HSE predicts that cubic Sr6Zn3In2Sn2Se16 (I2_13) has a calculated minimum direct band gap of 2.59 eV.
r2SCAN+rVV10 predicts that tetragonal Mg2SnP2Te (I-4m2) has a B0 of 55 GPa.
GW (G₀W₀@r2SCAN) gives monoclinic Ba2Al2S5 (C2/c) (start: r²SCAN) a calculated energy gap of 5.17 eV.
r²SCAN predicts that PdSeBr (P42/mmc) has a crystal density of 6.00 g/cc, an energy relative to the most stable decomposition products of -22 meV/atom, a cohesive energy Ec of 3.07 eV per atom and a density of states at the Fermi level of 0.25 per eV per atom.
G₀W₀@r2SCAN gives hexagonal Ga3Mo2S7 (P-6) a calculated Eg (G0W0) of 2.06 eV.
GGA-PBEsol gives W3Al (P4/nmm) an atomic volume of 15.4 Å³ per atom.
r2SCAN+rVV10 predicts that an orthorhombic Rh3Bi14(111) slab (Fddd) (remark: perhaps lowered by a distortion) has a surface formation energy of 0.43 J m⁻².
r²SCAN predicts that tetragonal CaGaN (P4/nmm) has an elastic shear modulus of 57 GPa and a Young's modulus (Y) of 139 GPa.
r2SCAN+rVV10 gives wolframite-type nickel(II) molybdate a site magnetic moment (max.) of 1.59 μB, a saturation magnetization of 0.00 T and a lowest energy among non-FM spin configurations, referenced to FM of -24 meV per magnetic atom. In the lab, NiMoO4 (C2/m) shows an ordered moment of 1.62 μB (for Ni, 1.5 K, neutron powder diffraction).
r²SCAN predicts that tetragonal Ru3Si4 (I4_122) has an E_f of -0.41 eV per atom.
r²SCAN gives a monoclinic MgAl6SiP8(023) slab (Pm) a surface formation energy of 0.94 J m⁻².
r²SCAN gives orthorhombic Ba2AgTaO5 (Cmcm) a B0 of 102 GPa.
r²SCAN gives cubic Hf2IrZn (Fm-3m) an elastic shear modulus of 37 GPa and a Young's modulus (Y) of 102 GPa.
HSE06 with spin-orbit coupling where it matters, over all directions gives Si(SO4)2 (Pnnm) a me* of 0.47 m0.
r2SCAN+rVV10 predicts that Ba2N (R-3m) has a net spin moment of 0.00 μB per atom.
r²SCAN gives tetragonal ordered Hf0.25Zr0.75O2 (P-42m) an atomic volume of 11.2 Å³ per atom.
derived from HSE06, and from the study of self-trapping (r2SCAN, with the carrier's self-interaction removed), with any spin-orbit correction gives orthorhombic HgBeF4 (Cmcm) a calculated bandgap with any SOC correction, minus the depth of the hole polaron level of 1.99 eV.
GGA-PBEsol gives trigonal Mg2Hf3 (P-3m1) a B0 of 73 GPa.
r2SCAN+rVV10 gives triclinic ordered OsSb0.5P3.5 (P1) a crystal density of 6.88 g/cc, an energy relative to the most stable decomposition products of 342 meV/atom and a cohesive energy Ec of 4.59 eV per atom.
r2SCAN+rVV10 predicts that hexagonal Ba3Ca2As3 (P6_3/mcm) has a crystal density of 4.63 g/cc, an energy relative to the most stable decomposition products of 87 meV/atom and a cohesive energy Ec of 3.76 eV per atom.
r²SCAN gives Zr3Ru2OsB3 (Pmma) a net spin moment of 0.00 μB per atom.
r²SCAN gives tetragonal Sc7As3Se (P4/nmm) (remark: the magnetic order is undecided) a site magnetic moment (max.) of 0.29 μB, a saturation magnetization of 0.06 T, a spin polarization ratio at the Fermi energy (absolute value) of 12 % and a lowest energy among non-FM spin configurations, referenced to FM of 0.0 meV per magnetic atom.
r²SCAN predicts that KGd3MgHfO8 (P-421m) has an E_f of -3.37 eV per atom.
r²SCAN predicts that orthorhombic CaTi2O5 (Cmcm) has a crystal density of 3.56 g/cc and a cohesive energy Ec of 6.54 eV per atom.